KNaBeGeCl₆ (space group R3), -1% biaxial strain in the (0001) plane by PBEsol => volume 27 Å³ per atom
Hg₂Cd₃S₄Te (space group R3m), +0.75% biaxial strain in the (10-10) plane by vdW-DF => calculated band gap 0.0 eV
Ge2C3 (space group Imma) by PET-OMAD-S (machine-learned potential) (remark: doubtful: it includes the strain energy of another functional's geometry) => formation energy 0.6 eV per atom
Y4Hf3Ge3O18 (space group Cm) by HSE06 => calculated smallest direct gap 5.582 eV, hole mass (harmonic mean over directions) 1.469 m_e
Pd₂Ni₂Al (space group I4/mmm) by WC => net magnetic moment 0.2 μB per atom
zinc telluride (space group P6₄22), -3.6% biaxial strain in the (11-20) plane, other dimensions held by HLE17 => hole mass (harmonic mean over directions) 0.219 m_e [measured: unstrained ZnTe (F-43m): hole mass 0.68 m_e]
brookite titania by TASK => mean electron effective mass 1.51 electron masses [measured: TiO2 (anatase, I41/amd): electron mass 1 m_e (smallest effective mass, slightly oxygen-deficient)]
θ-Al₂Cu by PET-OMAD-S (machine-learned potential) => bulk modulus 101 GPa [measured: bulk modulus 117 GPa (powder, equation of state fit)]
manganese ditelluride (space group Cmce), +1.6% biaxial strain in the (001) plane by rev-vdW-DF2 => density of states within about 0.2 eV of the Fermi level 0.748 states/eV per atom, spin polarisation near the Fermi level -15.91 %, largest spin moment on one atom 2.992 μB, orbital moment of the most magnetic element 0.075 μB, energy relative to the unstrained cell 1.684 meV/atom, mean in-plane stress, positive in tension 0.628 GPa [measured: unstrained MnTe2 (pyrite, Pa-3): ordered moment 5 μB (for Mn)]
Co₇Pd (space group P-6m2) by PBEsol => net magnetic moment 1.5 μB per atom
Y₃CuSe₆ (space group P-1), +1% uniaxial strain along [001] by PBEsol+DMFT => largest lasting moment of a d shell in the paramagnet 0.022 μB, largest instantaneous moment of a d shell 0.502 μB, mass enhancement of the quasiparticles 1.005
Li₂InGaSe₄ (space group I-42m) by SOGGA (remark: doubtful) => static dielectric constant 11
silver indium telluride (space group P3m1) by PBEsol (remark: doubtful: the average over energy may be far from the value at the Fermi level itself, and can even change the other way) => density of states within about 0.2 eV of the Fermi level 0.177 states/eV per atom
alpha-Sr2CrO4 (space group I4/mmm), spins up-up-down by PBEsol => density of states within about 0.4 eV of the Fermi level 0.432 states/eV per atom, spin polarisation near the Fermi level 22.49 %, largest spin moment on one atom 1.574 μB, energy relative to the parallel start 29.09 meV per Cr atom
Ca₄N₂Se (space group Cmcm), at 10 GPa by vdW-DF2 => calculated band gap 1.0 eV
Pb₂Zn₂STe₃ (space group R3m) by rSCAN => calculated band gap 0.6 eV